Computed values

Crystal; Symmetry; System; Functional; Result; expt.
CsAg2BaTe4; I4mm; no spin; r2SCAN+rVV10; "crystal density 6.26 g/cm^3; cohesive energy per atom 3.30 eV atom⁻¹; total DOS at the Fermi energy 0.255 per eV per atom"; -
LiFe5O8; P4332; -; r2SCAN+U; B_0 173 GPa; -
CaCoGaSi; Cmcm; -; r²SCAN; B_0 89 GPa; -
LiPbF3; Cmcm; -; r²SCAN; calculated bandgap energy 5.12 eV; -
Ga3IrSe3; Cm; -; r2SCAN+rVV10; "crystal density 7.46 g/cm^3; energy relative to competing phases 8 meV atom⁻¹; cohesive energy per atom 4.16 eV atom⁻¹"; -
Pt3Be2Te2; R-3m; -; rev-vdW-DF2; volume 17.2 Å3/atom; -
GdPt2; I41/amd; -; r²SCAN; heat of formation -1.00 eV atom⁻¹; GdPt2 (Fd-3m): formation enthalpy = -299.9 kJ/mol (powder, direct synthesis calorimetry)
Bi4CdTe7; P-3m1; -; r2SCAN+rVV10; magnetization M 0.00 μB/atom; -